Compound; Symmetry; Case; experimental value; Theory; Remark; Volume [Å³ per atom]
H₂TaNbO₆; R3; -; -; PBEsol; -; 8.9
In₄P₂AsSb; Pmm2; -; -; PBE; -; 29.6
InAlAsSb; P3m1; -0.75% biaxial strain in the (10-10) plane; -; LDA; -; 27.6
Hf₂SnGeO₈; Cmmm; +1.5% biaxial strain in the (010) plane; -; PBEsol; -; 11.9
W₃Ag₂; Fmmm; +1.2% biaxial strain in the (100) plane; -; PET-MAD-S 1.6 (machine-learned potential); -; 16.7
RuNi₃Si₄; Pm; -; -; CHGNet 0.3.0 (machine-learned potential); -; 12.6
germanium carbide; P6₃/mmc; -; -; GFN1-xTB (tight binding); doubtful: it relaxed to a cell whose proportions differ from the given one's by over 8%; 20.7
PtNi3GeSi3; Pm; -; -; PBE; -; 13.4
LiGe₂N₃; Cmc2₁; -; -; LDA; -; 11.0
HgZnSe₂; P3m1; at 1 GPa; -; Stillinger-Weber (force field); -; 24.9
CoMn₃Te₄; P3̄m1; -; -; PET-OMat-S (machine-learned potential); not the ground state; 21.6
perovskite KMgF3; Pm-3m; -; volume = 12.70 Å³/atom (diffraction); r²SCAN; -; 12.5
Al₂PAs; R3m; -1% biaxial strain in the (0001) plane; -; LDA; -; 20.8
TlSe-type InTlTe₂; I4/mcm; -; volume = 32.38 Å³/atom (diffraction); PBEsol; -; 31.5
CrB-type nickel monoboride; -; -; volume = 8.02 Å³/atom (diffraction); PET-OMat-S (machine-learned potential); -; 8.0
HfNaTeSe; R3m; at 8 GPa; -; MACE-MPA-0 (machine-learned potential); -; 22.1
Ta₂Nb₂TiMoN₆; P6̄; -; -; PBEsol; -; 10.9
Al₃Ni₂; R3̄m; +3% biaxial strain in the (11-20) plane; -; PBEsol; -; 13.8
BST 50/50; R3m; -1.6% biaxial strain in the (0001) plane; -; MACE-MPA-0 (machine-learned potential); -; 12.6
ZrMoP; P6̄2m; -0.8% biaxial strain in the (0001) plane; -; CHGNet 0.3.0 (machine-learned potential); -; 16.1
FeCo₂Pd; P4mm; +2.4% biaxial strain in the (110) plane; -; EAM (force field); -; 12.5
Hf₆TiC₇; R3̄m; -; -; SevenNet-0 (machine-learned potential); -; 12.3
AuCd-type MoIr; -; +2% uniaxial strain along [010]; unstrained MoIr (Pmma): volume = 14.64 Å³/atom (diffraction); r²SCAN; -; 15.0
anhydrous magnesium chloride; P4₂/mnm; +1% biaxial strain in the (001) plane; unstrained MgCl2 (P-3m1): volume = 22.68 Å³/atom (diffraction); MACE-MPA-0 (machine-learned potential); -; 22.8